DFT results

With r2SCAN, we obtain for MnZnO3 in R32 a highest spin moment of any atom of 2.424 μ_B.

Measurements on Cr2F5 (C2/c) find an ordered moment of 3.59 μB (for Cr, the larger of two sites', assigned to Cr²⁺, at 2 K, by neutron diffraction, on a powder). Calculations on Cr2F5 in C2/c (ferromagnetic configuration) with LDA yield a highest spin moment of any atom of 3.297 μ_B.

With PBE+U, we obtain for CaMn6O8 in Fm-3m a highest spin moment of any atom of 4.270 μ_B.

With HSE06, we obtain for GeCr2SiSe6 in R3 a highest spin moment of any atom of 3.301 μ_B.

With PBEsol0, we obtain for Sr2GeMnO6 in P-3m1 (3 GPa) (remark: not the ground state) a highest spin moment of any atom of 2.592 μ_B.

In the lab, FeAs (MnP type, Pnma) at ambient pressure shows an ordered moment of 0.5 μB (for Fe, double-helical spin order). With r2SCAN, we obtain for MnP-type FeAs in Pnma (5 GPa) a highest spin moment of any atom of 1.740 μ_B.

Measurements on CoF2 (P42/mnm) find an ordered moment of 2.57 μB (for Co, at a low temperature). Calculations on rutile CoF2 with WC yield a highest spin moment of any atom of 2.683 μ_B.

With r2SCAN, we obtain for Rb4SrNi3F12 in R-3m a highest spin moment of any atom of 1.750 μ_B.